formula & symmetry & system & functional & remark & result & observed \\
\hline
Ba3Sc2Bi4 & C2/m & - & DFT (r2SCAN) & - & shortest Sc–X distance (X in the first shell) 2.803 angstrom; longest Sc–neighbour distance in the first coordination sphere 3.013 angstrom & - \\
cesium nickel oxide (CsNiO$_2$) & Cmcm & spins alternating (110) planes & DFT (PBEsol) & - & maximum spin magnetic moment on a single atom 0.604 μ_B; E − E(FM start) -1.78 meV per Ni atom & - \\
LiFeI4 & P2/m & spins alternating (100) planes & vdW-DF-cx & doubtful: a label or description may not fit the structure that was computed & maximum spin magnetic moment on a single atom 3.465 μ_B & - \\
ordered Mo$_{2.5}$W$_{0.5}$Ru$_2$ & P4/mmm & - & DFT (r2SCAN) & - & DOS near E$_F$ (about ±0.2 eV) 1.222 states/eV per atom & - \\
Mn$_2$FeRh$_2$CoAl$_2$ & P-4m2 & - & PBEsol+DMFT & - & maximum long-time d-shell magnetic moment in the paramagnetic phase 3.367 μ_B; maximum short-time (τ = 0) d-shell moment 3.572 μ_B & - \\
C$_4$N$_5$Se$_3$ & P-1 & +1% biaxial strain in the (001) plane & r2SCAN+D3(BJ) & - & longest C–neighbour distance in the first coordination sphere 1.463 angstrom; out-of-plane strain ε$_⊥$ for the (001) orientation -0.729 % & - \\
SiGe & P-4m2 & +1% biaxial strain in the (100) plane & DFT (PBEsol) & - & median ħω of optical transitions 3.420 eV; strain-induced change in total energy 2.416 meV/atom; avg. in-plane stress (+ = tension) 1.796 GPa & - \\
LaCo2GeSb & P4/nmm & - & DFT (r2SCAN) & - & volume per atom 18.5 Å3/atom & - \\
Ba$_3$Ga$_3$Si$_2$SbO$_{14}$ & P321 & - & revTPSS & doubtful: it includes the strain energy of another functional's geometry & E$_f$ -2.50 eV per atom & - \\
1T-TiSe2 & P-3m1 & +1.5% uniaxial strain along [11-20], other dimensions held & r2SCAN+D3(BJ) & - & DOS near E$_F$ (about ±0.2 eV) 0.211 states/eV per atom; ⟨v$_F$⟩ 3.014 10⁵ m/s; strain-induced change in total energy 1.609 meV/atom; uniaxial stress (tension positive) 1.790 GPa & - \\
ordered Nb$_{0.5}$Ta$_{0.5}$SSe & C2/m & - & DFT-LDA & doubtful: it includes the strain energy of another functional's geometry & E$_f$ -1.05 eV per atom & - \\
tin titanium oxide (SnTiO$_3$) & I4/m & - & SevenNet-0 (machine-learned potential) & without LO-TO splitting & highest optical phonon frequency at Γ 773 cm-1 & SnTiO3 (R-3): highest zone-centre phonon = 706 cm⁻¹ (powder, 300 K, Raman) \\
ordered Ba$_{0.5}$Sr$_{0.5}$S$_{0.5}$Te$_{0.5}$ & R3m & - & r2SCAN+rVV10 & - & hole eff. mass (directional harmonic avg.) 0.501 m_0 & - \\
zirconium nickel gallium antimonide (Zr$_2$Ni$_4$GaSb) & P-3m1 & +2% uniaxial strain along [1-100], other dimensions held & hybrid DFT (HSE06) & - & DOS near E$_F$ (about ±0.2 eV) 0.419 states/eV per atom; strain-induced change in total energy 4.901 meV/atom; uniaxial stress (tension positive) 5.109 GPa & - \\
zirconium titanium carbide (ZrTi$_2$C$_3$) & Immm & +1.2% shear strain between [100] and [001] & PET-OMAD-S (machine-learned potential) & - & strain-induced change in total energy 0.935 meV/atom; shear stress component 2.286 GPa & - \\
PdNi3Si2 & P-6m2 & - & PET-OMat-S (machine-learned potential) & - & c$_{11}$ 223.5 GPa; c$_{12}$ 288.5 GPa; c$_{13}$ 115.3 GPa; c$_{33}$ 262.3 GPa; c$_{44}$ 34.47 GPa & - \\